Formula, Symmetry, System, Method, Theoretical VBM–CBM gap [eV], lab value
Sc5FeSe6, P-31m, on the lattice of Sc5FeTe6, DFT-r2SCAN, 0.0, -
ordered Cs1.5K0.5AuAs0.5P0.5, No. 6, ε_biax = +2% in the (001) plane, TASK, 1.7, -
AuAl, No. 198, fixed PtAl cell, HISS, 0.0, "unstrained AuAl (phase not stated): band gap = 0 eV (metallic, no gap)"
MoNbS2Se2, No. 187, -, HSE06+D3(BJ), 0.0, -
3R-TaSe2, R3m, +1.5% shear strain between [1-100] and [11-20], HSEsol, 0.0, "unstrained TaSe2 (R3m): band gap = 0 eV (a metal, no gap)"
RuRh3, No. 47, -, DFT-HSE06, 0.0, -
BaSrSnTe3, C2/m, -, HISS, 2.1, -
C2INO, P-1, at 2 GPa, HSE06+D3, 2.8, -
Cs2Se2O5, P1, -, DFT-HSE06, 5.2, -
TaNb2Mo2Rh, No. 107, under 16 GPa pressure, DFT (LDA), 0.0, -
NiAs-type magnesium telluride, No. 194, ε_biax = +1.5% in the (0001) plane, DFT (LDA), 0.5, unstrained MgTe (phase not stated): band gap = 3.49 eV
ZnAl2SnO6, No. 164, ε_biax = +1.6% in the (0001) plane, rev-vdW-DF2, 0.0, -
Ga6N2P3As, No. 156, ε_biax = +2% in the (0001) plane, DFT-r2SCAN, 0.0, -
AlSCl, No. 160, -, HSE06+D3(BJ), 4.9, -
LaNiGa, No. 187, -, DFT-HSE06, 0.0, -
RhPdNi2Ge2, No. 99, -, WC, 0.0, -
Y3IrNi2, No. 123, -, BEEF-vdW, 0.0, -
ordered AlP0.5As0.5, No. 26, -, DSH, 2.5, -
Nb3V2Ge, Cmmm, -, DFT-HSE06, 0.0, -
Au2Al, No. 140, -, DFT-HSE06, 0.0, "Au2Al (phase not stated): band gap = 0 eV (metallic, no gap)"
BaS3, P-421m, -, revPBE0, 3.3, "BaS3 (P-421m): optical gap = 2.6 eV (give or take 0.1, at room temperature, from a Tauc plot of transmittance, on a polycrystalline film)"
CaYIr4, No. 216, "+3% (001) biaxial strain, out-of-plane dimension fixed", OFR2, 0.0, -
PtZn2Si, No. 194, -, r2SCAN+SOC, 0.0, -
tetrafluorosilane, No. 217, under 2 GPa pressure, DFT (LDA), 7.5, -